Simulation summary

Compound; Space group; System; experiment; Theory; Remark; Result
Al₃GaN₄; P-43m; -1% biaxial strain in the (001) plane; Al0.75Ga0.25N (alloy, wurtzite, P63mc): band gap 5.25 eV (film, 300 K, deep-UV photoluminescence); GW (G0W0@PBE); -; calculated minimum direct band gap 4.702 eV
hexagonal LaCl₃; P6₃/m; -1.6% biaxial strain in the (0001) plane; unstrained LaCl3 (P63/m): band gap 7.0 eV; HSE06@PBE; -; calculated minimum direct band gap 6.798 eV
Si₄GeC₃; P-43m; -; -; LDA; -; "a-axis lattice constant 4.621 Å; ρ_calc 3.720 g/cc; mean nearest-neighbor separation 1.977 Å"
CsCl-type AgLi; Pm-3m; -; -; PBE; without LO-TO splitting; ω_max(Γ) 314 cm⁻¹
Pt2HgTe3; P-3m1; -3% biaxial strain in the (0001) plane; -; r2SCAN; -; "a-axis lattice constant 7.718 Å; c lattice constant 5.747 Å; ρ_calc 10.91 g/cc; mean nearest-neighbor separation 2.666 Å; shortest bond length from Pt to its first coordination sphere 2.617 Å; longest Pt–neighbour distance in the first coordination sphere 2.874 Å"
NbScO₄; P-4m2; at 20 GPa; NbScO4 (monoclinic wolframite-type, P2/c) at ambient pressure: band gap 4.8 eV (powder, UV-vis diffuse reflectance); GW (G0W0@PBE); -; calculated bandgap 2.95 eV
WZrC₂; P-6m2; -; -; r2SCAN; -; lowest optical phonon frequency at Γ (imaginary shown as negative) 136.8 cm⁻¹
Sb₂S₃; -; nanosheet, +0.75% biaxial strain in its plane; -; HSE06@PBE; -; calculated minimum direct band gap 1.874 eV
B2 WMo; Pm-3m; -; -; EAM (force field); -; ΔE relative to Cmm2 13.82 meV atom⁻¹
ZrHfN₂; P-6m2; -; -; PBEsol; -; mean atomic volume 11.6 Å3/atom
famatinite-type Cu₃AsSe₄; -; -; formation enthalpy -146.3 kJ/mol, or -0.1895 eV/atom (powder, 298 K, EMF); vdW-DF-C09; -; heat of formation -0.01 eV atom⁻¹
GaIn₃Sb₂As₂; P-4m2; -; -; PBE+D3; -; heat of formation -0.18 eV atom⁻¹
NaNbSe2; P63/mmc; +2.4% biaxial strain in the (0001) plane; -; PBE0@PBE; -; calculated bandgap 1.47 eV
ZrTi2W3N6; P3m1; -; -; PET-OMAD-S (machine-learned potential); -; bulk elastic modulus 310 GPa
orthorhombic perovskite TiBaO₃; -; -; TiBaO3 (phase not stated): electron mass 10 m_e (smallest effective mass, slightly oxygen-deficient); r2SCAN; -; CBM effective mass 0.81 m_e
NbTi₂N₃; I4/mmm; -; -; PBEsol; -; heat of formation -1.71 eV atom⁻¹
AgCaAs; P6₃/mmc; on the lattice of CaAuAs; -; SevenNet-0 (machine-learned potential); -; bulk elastic modulus 49 GPa
CuCo6Ni5; P3m1; -; -; EAM (force field); without LO-TO splitting; ω_max(Γ) 314 cm⁻¹
In₄SbBi₃; Pmma; Pmma order with 25% unlike pairs; -; LAK; doubtful: it includes the strain energy of another functional's geometry; heat of formation 0.02 eV atom⁻¹
AlCuI₄; -; nanosheet, -0.5% biaxial strain in its plane; -; MACE-MPA-0 (machine-learned potential); without LO-TO splitting; ω_max(Γ) 285 cm⁻¹
Ni5CuBi2; Amm2; -; -; rSCAN; doubtful: it includes the strain energy of another functional's geometry; heat of formation 0.21 eV atom⁻¹
ZrN; P6₃/mmc; -; ZrN (Fm-3m): volume 11.99 Å³/atom (diffraction); PBEsol; -; mean atomic volume 12.3 Å3/atom
IrAuGe2; Pmn21; -; -; PBE; -; N(E) within ~0.2 eV of EF 0.348 states/eV per atom
InCuP₂Se₆; -; nanosheet, +2% uniaxial strain along a shortest lattice vector; -; PBEsol; -; CBM effective mass 0.17 m_e